DFT results

[derived from HSE06, and from the study of doping limits (r²SCAN, against HSE06's band edges)] monoclinic SrAlSiN3 [No. 9]: doping-limit window width = 2.31 eV
[r²SCAN+rVV10] Ba2Sr2As2O [I4/mmm]: crystal density = 4.99 g cm⁻³, signed distance to the hull of all other phases (positive above) = -62 meV/atom, atomisation energy per atom = 4.39 eV/atom
[DFT (r2SCAN)] tetragonal Ca4OF6 [No. 137]: calculated smallest direct band-gap energy Eg,dir = 5.39 eV
[DFT (r2SCAN)] Eu3V2O7 [I4/mmm]: V/N = 12.2 Å³ per atom
[an estimate of Ce³⁺'s light (r²SCAN+U ΔSCF and a learned potential's force constants)] NaYO2 [R-3m]: estimated Ce³⁺ Stokes shift = 0.24 eV, predicted full width at half maximum of each of the two Ce³⁺ emission sub-bands at room temperature = 208 meV
[r²SCAN+rVV10] orthorhombic RaErAuTe3 [No. 63]: V/N = 32.2 Å³ per atom
[hybrid DFT (HSE06)] orthorhombic Mg5Se4S [No. 71]: calculated smallest direct band-gap energy Eg,dir = 2.71 eV, calculated SOC-corrected band gap = 2.65 eV
[DFT (r2SCAN)] In7Ga24VN32 [P-43m] (remark: the magnetic order is undecided): largest local moment = 1.45 Bohr magnetons, magnetization = 0.03 T, abs(P(EF)) = 84 %, magnetic energy difference ΔE = E_other − EFM (lowest-energy other order) = 0.0 meV per magnetic atom
[DFT (r2SCAN)] monoclinic Pd6Pt3Cu [No. 11] (remark: 71% if the elements aren't told apart): fraction of the Wulff shape covered by the predominant {hkl} family = 36 %
[DFT (r2SCAN)] Nb3Zn3N [Fd-3m], (110) surface: surface energy = 2.28 J/m^2
[DFT (r2SCAN)] Ti4NiBi2 [I4/mcm]: formation energy from the elements = -0.34 eV/atom
[hybrid DFT (HSE06)] cubic CaSiO3 perovskite [Pm-3m]: calculated smallest direct band-gap energy Eg,dir = 6.93 eV